| compound | symmetry | case | theory | result | experiment |
|---|---|---|---|---|---|
| Mn3Be2Ge3 | Cmcm | - | r2SCAN | energy of formation 0.10 eV/atom | - |
| Na2SnGeI3Br3(10-2) slab | P21/m | - | r²SCAN+rVV10 | surface energy 0.17 J/m2 | - |
| Ba2Mg4Bi3Sb | P3m1 | - | r2SCAN | bulk modulus 36 GPa | - |
| 1T-SnSe2 | - | - | HSE06 | theoretical band gap 1.00 eV | band gap 1.0 eV |
| Y3C2 | P-3m1 | - | r2SCAN | resistivity at 300 K of a square wire 8 nm wide in r2SCAN, with any correction for spin-orbit coupling 53.4 μΩ cm; Drude lifetime of the electrons at 300 K in r2SCAN, with any correction for spin-orbit coupling 28.4 fs; phonon-limited resistivity at 77 K by Ziman's formula in r2SCAN, with any correction for spin-orbit coupling 4.67 μΩ cm; plasma energy in r2SCAN 2.03 eV; rise of the phonon-limited resistivity with temperature at 300 K in r2SCAN, with any correction for spin-orbit coupling 0.408 % per K; ratio of the highest to the lowest resistivity by direction in r2SCAN, with any correction for spin-orbit coupling 10.15 | - |
| MgHf2N3 | Immm | - | r2SCAN | volume 11.2 Å³/atom | - |
| NaZrSe2 | I41/amd | - | r2SCAN | volume 21.7 Å³/atom | - |
| ScGe2(041) slab | Cmcm | - | r2SCAN | surface energy 1.17 J/m2 | - |
| Y2Sc3O7 | C2/m | - | r²SCAN, from the optical spectrum | plasma energy of the free electrons 2.50 eV | - |
| NbV2(111) slab | Fd-3m | - | r²SCAN+rVV10 | surface energy 3.01 J/m2 | - |
| Mg4PdPt | I422 | - | r2SCAN | shear modulus 35 GPa; Young's modulus 90 GPa | - |
| CsRbMgGeTe4 | I222 | - | r²SCAN+rVV10 | largest acousto-optic figure of merit for longitudinal sound 101.35 10⁻¹⁵ s³/kg; largest Brillouin figure n⁷p²/ρv 1661 10⁻⁹ m² s/kg; change of the mean refractive index with pressure 63.05 10⁻³ per GPa; largest stress-optic coefficient 85.57 per TPa | - |
| SrHg3Ti4O12(21-31) slab | R-3 | - | r2SCAN | surface energy 1.16 J/m2 | - |
| Pd3CuZn5 | I4mm | - | r2SCAN | density 9.60 g/cm³; energy above competing phases 30 meV/atom; cohesive energy 3.03 eV/atom; states at Fermi level 0.29 per eV per atom | - |
| Co4PtGa5(10-17) slab | R-3m | - | r2SCAN | surface energy 1.49 J/m2 | - |
| Ba2TiO4 | Pnma | - | r2SCAN | shear modulus 25 GPa; Young's modulus 66 GPa | - |
| chalcopyrite ZnGeSb2 | I-42d | - | HSE06+D3 | theoretical least direct gap 0.79 eV; theoretical band gap with spin-orbit coupling 0.50 eV; density 5.81 g/cm³; energy above competing phases 35 meV/atom | - |
| FeBe7GaB | R-3m | - | PBEsol | net moment 0.00 μB/atom | - |
| MgZn2O3 | Cmc21 | - | HSE06+D3 | theoretical least direct gap 3.50 eV; density 4.84 g/cm³; energy above competing phases 52 meV/atom | MgZn2O3 (alloy, P63mc): band gap 3.99 eV (film, optical transmission) |
| Al2Ge2O7 | P2/m | - | r2SCAN | theoretical least direct gap 3.30 eV | - |
| LaCd2ZnP3 | Cmcm | temperature: 300 | r2SCAN | lattice thermal conductivity in its best direction at 300 K by the Boltzmann equation in r2SCAN 6.74 W/(m K); mean lattice thermal conductivity with one isotope of each element at 300 K by the Boltzmann equation in r2SCAN 4.99 W/(m K); share of the heat-carrying phonons' scattering that is by four-phonon collisions at 300 K by the Boltzmann equation in r2SCAN 7.7 %; free path beyond which half of the heat is carried at 300 K by the Boltzmann equation in r2SCAN 25.4 nm; lattice thermal conductivity along a at 300 K by the Boltzmann equation in r2SCAN 6.74 W/(m K); lattice thermal conductivity along b at 300 K by the Boltzmann equation in r2SCAN 6.68 W/(m K) | - |
| Cs2SrVO4 | P21/m | - | r²SCAN+U | shear modulus 14 GPa; Young's modulus 38 GPa | - |
| Cs6K4Pd3Pt2C10 | C2/m | - | r2SCAN | density 4.37 g/cm³; energy above competing phases 7 meV/atom; cohesive energy 4.39 eV/atom | - |
| Mg3GeTe | P3m1 | - | r²SCAN+rVV10 | energy of formation -0.51 eV/atom | - |
| C54 NbSi2(001) slab | - | - | r2SCAN | surface energy 2.28 J/m2 | - |
| SrLa3Mn4Sn4 | P4/nmm | double counting: fixed, bands: r2scan, kelvin: 600, wavelength: 5000 | r²SCAN+DMFT at 600 K with a fixed double counting | paramagnet's gap in DMFT's optics 0.0 eV; reflectance at 5000 nm by DMFT 72 %; absorption coefficient at 5000 nm by DMFT 15.0 per μm; weight of the conductivity under 0.5 eV by DMFT, as a share of the bands' 51 %; solar absorptance of a flat surface by DMFT 53 %; daylight transmittance of a metal's 10 nm film by DMFT 32 % | - |
| KZn2ScO4 | R-3m | temperature: 300 | Boltzmann equation in PET-MAD, on a structure that the potential relaxed and DFT didn't | mean lattice thermal conductivity at 300 K by the Boltzmann equation in a learned potential 13.37 W/(m K); lattice thermal conductivity in its best direction at 300 K by the Boltzmann equation in a learned potential 17.39 W/(m K); lattice thermal conductivity in its worst direction at 300 K by the Boltzmann equation in a learned potential 5.33 W/(m K); ratio of the best direction's lattice thermal conductivity to the worst's at 300 K by the Boltzmann equation in a learned potential 3.26; mean lattice thermal conductivity with one isotope of each element at 300 K by the Boltzmann equation in a learned potential 13.81 W/(m K); mean width of the phonons, as a share of their frequency, at 300 K by the Boltzmann equation in a learned potential 1.80 % | - |
| Ag2Ti2VO6(PO4) | C2 | - | HSE06 | theoretical least direct gap 2.92 eV | - |
| CsYZnTe3 | Cmcm | temperature: 300 | Boltzmann equation in the hybrid HSE06 | mean lattice thermal conductivity at 300 K by the Boltzmann equation in HSE06 0.82 W/(m K); lattice thermal conductivity in its worst direction at 300 K by the Boltzmann equation in HSE06 0.31 W/(m K); ratio of the best direction's lattice thermal conductivity to the worst's at 300 K by the Boltzmann equation in HSE06 4.31; mean width of the phonons, as a share of their frequency, at 300 K by the Boltzmann equation in HSE06 3.13 %; share of the lattice thermal conductivity that is tunnelling between modes at 300 K by the Boltzmann equation in HSE06 10.45 % | - |
| Sc3Rh4Sb3 | Imm2 | - | r2SCAN | shear modulus 63 GPa; Young's modulus 163 GPa | - |
| Sc2TcAl | Fm-3m | (210) surface | r²SCAN+rVV10 | work function 3.59 eV | - |
| MgZn2NF3 | P4/mmm | - | r2SCAN | density-of-states mass of the electrons 0.33 mₑ; density-of-states mass of the holes 1.38 mₑ; electrons' least distance to the next band, among the states near their edge 2.17 eV; electron mass in the lightest direction 0.28 mₑ; electron mass in the heaviest direction 0.47 mₑ; distance from the electrons' edge to the other spin's 0.00 eV | - |